Simulation summary

V2WMo6Zn (R-3m, rhombohedral)
functional: PBE
calculated electronic band gap: 0.0 eV

LiBPO4F (Cc, monoclinic)
functional: r2SCAN
calculated electronic band gap: 7.3 eV

CaO2 (calcium peroxide) (I4/mmm, tetragonal)
functional: r2SCAN
calculated electronic band gap: 3.6 eV

Li3NdAs2 (P-3m1, trigonal)
functional: r2SCAN
remark: 4f levels left out
calculated electronic band gap: 0.4 eV

TlInS2 (thallium indium disulfide) (I-4m2, tetragonal), start: r²SCAN
functional: GW (G0W0@r²SCAN)
calculated electronic band gap: 2.4 eV
expt.: TlInS2 (C2/c): band gap = 2.2 eV (indirect)

Rb2Tl8S5 (I422, tetragonal)
functional: HSE06
calculated electronic band gap: 0.7 eV

Al2SiS (Pna21, orthorhombic)
functional: r2SCAN
calculated electronic band gap: 1.9 eV

NaZnSb (sodium zinc antimonide) (P4/nmm, tetragonal)
functional: HSE06
calculated electronic band gap: 0.1 eV

MnSe (P63mc)
functional: r²SCAN+rVV10
calculated electronic band gap: 2.3 eV
expt.: MnSe (P63mc): band gap = 3.5 eV (nanostructure, optical gap)

NaCoGeO4 (C2/m, monoclinic), no spin
functional: r2SCAN
calculated electronic band gap: 0.5 eV

CaB12 (Fm-3m)
functional: PBE
calculated electronic band gap: 0.0 eV

Li3Lu4Pt4Si4 (P-43m, cubic)
functional: r2SCAN
calculated electronic band gap: 0.0 eV

NiIrBe (I4mm, tetragonal)
functional: r2SCAN
calculated electronic band gap: 0.0 eV

TlC4F (P1, triclinic)
functional: r2SCAN
calculated electronic band gap: 0.1 eV

Tl3VO4 (thallium(I) orthovanadate) (Ama2, orthorhombic)
functional: HSE06
calculated electronic band gap: 3.2 eV

RbBi2F7 (C2)
functional: DD-r²SCANH with spin-orbit coupling
calculated electronic band gap: 8.0 eV